formula  space group  case  measured  functional  remark  result
wurtzite magnesium telluride  -  +1.5% (10-10) biaxial strain  -  DFT (PBE)  without LO-TO splitting  highest Γ-point phonon frequency 251 cm-1
body-centered tetragonal carbon  -  -  C (Fd-3m): transverse speed of sound = 12.35 km/s (295 K, Voigt-Reuss-Hill average of measured elastic constants), Debye temperature = 2230 K (compiled low-temperature limit); C (diamond, Fd-3m): Poisson's ratio = 0.07 (indenter), Vickers hardness = 100 GPa (microhardness), longitudinal speed of sound = 18000 m/s (average value)  MACE-MPA-0+D3(BJ) (machine-learned potential)  -  elastic stiffness c44 398.6 GPa; ν (Hill average) 0.173; estimated Vickers hardness (empirical correlation) 53.69 GPa; longitudinal acoustic velocity (polycrystalline average) 16.35 km s⁻¹; isotropic aggregate V_S 10.28 km s⁻¹; Debye temperature from elastic constants 1862 K
ZrMoS4  P-6m2  +1.5% uniaxial deformation along [11-20]  -  DFT-LDA  -  volume 18.9 Å3/atom
ScPdSb  F-43m  with the lattice vectors of ScNiSb  -  HSE06 hybrid DFT  -  computed E_g 0.59 eV
Ni3In2PBr  R3m  +1% (0001) biaxial strain  -  DFT (PBEsol)  -  density of states within about 0.2 eV of the Fermi energy 0.458 states/eV per atom; total energy per atom referenced to zero strain 1.306 meV atom⁻¹; average in-plane stress (σ_xx + σ_yy)/2 (tensile > 0) 1.413 GPa
Ga6PAs5  P3m1  -2.4% (10-10) biaxial strain  -  DFT (PBEsol)  -  electron band mass 0.15 m₀
zircon-type thorium orthogermanate  -  -2% uniaxial deformation along [100]  unstrained ThGeO4 (I41/amd): volume = 14.24 Å³/atom (diffraction)  DFT (PBEsol)  -  volume 14.1 Å3/atom
FeGeSiO6  P2  -  -  DFT-LDA  doubtful  m_h* (harmonic average over directions) 1.935 m₀
Nb2CN  Pmmn  +1% uniaxial deformation along [001]  -  r2SCAN meta-GGA  -  density of states within about 0.2 eV of the Fermi energy 0.400 states/eV per atom
GaInN2  R-3m  -  In0.5Ga0.5N (alloy, wurtzite, P63mc): band gap = 1.75 eV (film, 295 K, optical absorption)  DFT (PBE)  -  computed E_g 0.41 eV
SbBN2  P-62m  -  -  rev-vdW-DF2  -  density ρ 5.452 g/cc; nearest-neighbor distance averaged over all atoms 1.678 Å; length of lattice vector a 5.437 Å; average distance from the Sb site to its 3 nearest neighbors 2.167 Å
rhombohedral Bi2Se3  R-3m  -  volume = 28.38 Å³/atom (diffraction)  DFT-LDA  -  volume 27.2 Å3/atom
CdBr2 (cadmium(II) bromide)  -  two-dimensional crystal  -  DFT (PBEsol)  -  electron band mass 0.46 m₀
MgSc2Se4 (magnesium scandium selenide)  Fd-3m  with the lattice vectors of MgSc2S4  -  DFT (PBEsol)  -  m_h* (harmonic average over directions) 0.356 m₀
FeGaF5  Cmcm  -  -  r2SCAN meta-GGA  -  maximum local spin moment 3.720 Bohr magnetons
KLaFeTaO6  P4mm  with the lattice vectors of KLaAlTaO6  -  r2SCAN+rVV10  -  net magnetic moment μ 0.47 μB per atom